Computed values

* GeSn<sub>3</sub>TeSe<sub>3</sub> (space group Imma), Imma-ordered, unlike-pair fraction 42%: PET-OMAD-S (machine-learned potential) volume 26.3 Å³ per atom
* BaZrN<sub>2</sub> (space group P4/nmm), ε_[001] = +3%, uniaxial: TASK hole mass (harmonic mean over directions) 0.624 m_e
* C<sub>12</sub>H<sub>8</sub>N<sub>2</sub>Te<sub>4</sub> (space group P-1): MS0 density of states within about 0.4 eV of the Fermi level 0.080 states/eV per atom
* In2CoNiSn2 (space group R3m): MACE-MPA-0 (machine-learned potential) lowest optical phonon at the zone centre (negative if imaginary) 73.07 cm⁻¹
* Sr<sub>3</sub>Ga<sub>2</sub>O<sub>6</sub> (space group R-3c): r2SCAN meta-GGA elastic constant C33 99.35 GPa, elastic constant C44 20.20 GPa, Poisson's ratio (Hill average) 0.331, longitudinal speed of sound in a polycrystal 4.849 km/s, transverse speed of sound in a polycrystal 2.438 km/s, elastic Debye temperature 325.9 K
* Cs2KCrF6 (space group Fm-3m): GGA-PBEsol mean electron effective mass 2.45 electron masses
* AuNiS<sub>2</sub> (space group C2/c): r2SCAN meta-GGA computed band gap 0.00 eV
* scheelite-type hafnium germanate: PET-OMAD-S (machine-learned potential) volume 10.2 Å³ per atom [experiment: volume = 10.34 Å³/atom (diffraction)]
* Y4N2STeSe (space group P-1, #2), P-1 order with 60% unlike pairs: r2SCAN meta-GGA computed band gap 1.69 eV
* SnGeO<sub>4</sub> (space group I4<sub>1</sub>/amd): DFT-LDA mean electron effective mass 0.17 electron masses
* CdGe<sub>3</sub>C<sub>2</sub> (space group P3m1): PET-OMat-S (machine-learned potential) bulk modulus 74 GPa
* VWZn (space group P3m1), ε<sub>biax</sub> = -1% in the (11-20) plane: r2SCAN meta-GGA strain normal to the (11-20) plane 0.771 %
* BaSr<sub>3</sub>Pt<sub>4</sub>Te<sub>4</sub> (space group C2/m): r2SCAN meta-GGA formation energy -1.25 eV per atom
* tetradymite-type Bi<sub>2</sub>Se<sub>2</sub>Te, +3.6% strain along the [0001] axis, no transverse cell relaxation: HSEsol computed band gap 1.42 eV [experiment: unstrained Bi2Se2Te (alloy, R-3m): band gap = 0.25 eV (ARPES at 10-80 K)]
* Mg2Pb5S5Se2 (space group Cm): SCAN (remark: doubtful: it includes the strain energy of another functional's geometry) formation energy -0.86 eV per atom
* WCo5 (space group Cmmm), +2.4% biaxial strain in the (001) plane: MACE-MPA-0 (machine-learned potential) energy relative to the unstrained cell 12.46 meV/atom, mean in-plane stress, positive in tension 6.759 GPa
* Ti<sub>4</sub>PdCu (space group P4/mmm): PBEsol+DMFT computed band gap 0.00 eV
* Pb<sub>4</sub>Ge<sub>7</sub>C<sub>5</sub> (space group Pm), under an applied pressure of 10 GPa: r2SCAN meta-GGA density of states within about 0.4 eV of the Fermi level 0.248 states/eV per atom
* L12 TiPd<sub>3</sub>, ε<sub>biax</sub> = -3% in the (111) plane: MACE-MPA-0 (machine-learned potential) energy relative to the unstrained cell 37.35 meV/atom, mean in-plane stress, positive in tension -14.18 GPa
* Sr<sub>4</sub>MgZn<sub>3</sub>Ge<sub>4</sub> (space group Imm2): PET-OMat-S (machine-learned potential) volume 25.8 Å³ per atom
* Ta7Fe (space group Im-3m): HSE12s volume 17.2 Å³ per atom
* post-perovskite magnesium metagermanate, ε<sub>biax</sub> = -1% in the (001) plane: DFT-LDA mean electron effective mass 0.31 electron masses
* CrTi3C2N2 (space group P3m1), on the lattice of CrMo3C2N2: MACE-MPA-0 (machine-learned potential) bulk modulus 282 GPa
* CuInS2 (space group Aem2): WC (remark: doubtful: it includes the strain energy of another functional's geometry) energy relative to the I-42d order 32.28 meV/atom
* AgFeSnSe<sub>4</sub> (space group Imma): GGA-PBEsol net magnetic moment 0.14 μB per atom
* CuCo2Al3 (space group I4/mmm): revTPSS density of states within about 0.4 eV of the Fermi level 0.494 states/eV per atom
* ZnMg<sub>3</sub>S<sub>4</sub> (space group P-43m): WC formation energy -1.18 eV per atom
* C<sub>12</sub>H<sub>16</sub>NiO<sub>2</sub>Se<sub>8</sub> (space group P-1): r2SCAN+D3(BJ) mean electron effective mass 1.71 electron masses
* BeCdSe2 (space group I-42d): r2SCAN meta-GGA formation energy -0.82 eV per atom
* TiIn<sub>2</sub>AlO<sub>6</sub> (space group R3), ε<sub>biax</sub> = +1% in the (0001) plane: r2SCAN-L net magnetic moment 0.09 μB per atom
* Ti3Co5Al4 (space group Pmm2), +1.5% biaxial strain in the (010) plane: TASK (remark: doubtful) density of states within about 0.4 eV of the Fermi level 0.507 states/eV per atom, spin polarisation near the Fermi level -8.53 %, largest spin moment on one atom 1.274 μB
* tritin tetroxide (space group P2<sub>1</sub>/c), ε<sub>biax</sub> = -3% in the (100) plane: rev-vdW-DF2 computed band gap 1.94 eV [experiment: Sn3O4 (P21/c): band gap = 2.61 eV (nanostructure, diffuse reflectance)]